{"formula": "Al3Ga2As3Sb2", "sg": "R3m", "xc": "DFT-r2SCAN", "calculated direct gap Eg,dir [eV]": 0.346}
{"formula": "Sr2TiSnO6", "sg": "Pmm2", "case": "at 7.5 GPa", "xc": "DFT-PBEsol", "calculated direct gap Eg,dir [eV]": 2.603}
{"formula": "GaN", "xc": "PBE0@PBE", "calculated direct gap Eg,dir [eV]": 3.570, "experiment": "band gap = 3.44 eV (wurtzite, 300 K)"}
{"formula": "InGa7Se8", "sg": "P3m1", "xc": "PBE+D3(BJ)", "calculated direct gap Eg,dir [eV]": 0.609}
{"formula": "YScInN3", "sg": "P3m1", "case": "uniaxial strain ε = -3% along [0001]", "xc": "GW (G0W0 from PBE)", "calculated direct gap Eg,dir [eV]": 2.960}
{"formula": "In2SeS", "sg": "P-3m1", "case": "-4.5% biaxial strain in the (0001) plane", "xc": "PBE+D3(BJ)", "calculated direct gap Eg,dir [eV]": 1.317}
{"formula": "Cs5AuSb2", "sg": "R-3m", "xc": "DFT-PBE", "calculated direct gap Eg,dir [eV]": 1.172}
{"formula": "ZnHgSSe", "sg": "R3m", "xc": "HSE06@PBE", "calculated direct gap Eg,dir [eV]": 1.222}
{"formula": "ZrHfO4", "sg": "P-4m2", "case": "at 9 GPa", "xc": "LDA (VWN)", "calculated direct gap Eg,dir [eV]": 4.266}
{"formula": "wurtzite BP", "sg": "P63mc", "case": "under biaxial strain of +1% in the (0001) plane", "xc": "GLLB-SC", "calculated direct gap Eg,dir [eV]": 3.296, "experiment": "BP (F-43m): smallest direct gap = 4.25 eV (film, photo- and electroreflectance)"}
{"formula": "WMo3S6Se2", "sg": "Pm", "xc": "GW (G0W0 from PBE)", "calculated direct gap Eg,dir [eV]": 1.906}
{"formula": "zinc blende CuCl", "sg": "F-43m", "case": "uniaxial strain ε = -2% along [001]", "xc": "GW (G0W0 from PBE)", "calculated direct gap Eg,dir [eV]": 1.667, "experiment": "unstrained CuCl (F-43m): band gap = 3.39 eV (2 K)"}
{"formula": "Mg2SSe", "sg": "P-4m2", "case": "+2.4% biaxial strain in the (001) plane", "xc": "DFT-r2SCAN", "calculated direct gap Eg,dir [eV]": 3.424}
{"formula": "LaLuO3", "sg": "P3m1", "case": "+2.25% shear strain between [0001] and [1-100]", "xc": "HSE06@PBE", "calculated direct gap Eg,dir [eV]": 6.063, "experiment": "LaLuO3 (Pnma): optical gap = 5.6 eV (at an unstated temperature, on a single crystal)"}
{"formula": "SnS", "sg": "Pnma", "xc": "GW (G0W0 from PBE)", "calculated direct gap Eg,dir [eV]": 1.090, "experiment": "smallest direct gap = 1.3 eV (alpha-SnS, orthorhombic Pnma, single crystal, 300 K, spectroscopic ellipsometry)"}
{"formula": "KLiH2S2", "sg": "P-4m2", "case": "at a pressure of 8 GPa", "xc": "DFT-PBEsol", "calculated direct gap Eg,dir [eV]": 2.546}